{"formula": "MoCrSe6", "sg": "Pm", "case": "at 4.5 GPa", "xc": "rVV10", "average volume per atom [Å^3/atom]": 24.4}
{"formula": "NaNbN2", "sg": "R-3m", "xc": "SCAN", "average volume per atom [Å^3/atom]": 12.0}
{"formula": "wurtzite AsGa", "xc": "PBE+D3(BJ)", "average volume per atom [Å^3/atom]": 23.1, "experiment": "AsGa (F-43m): volume = 22.59 Å³/atom (diffraction)"}
{"formula": "trigonal Co3GeMg2O6", "sg": "P3m1, #156", "xc": "CHGNet 0.3.0 (machine-learned potential)", "average volume per atom [Å^3/atom]": 10.3}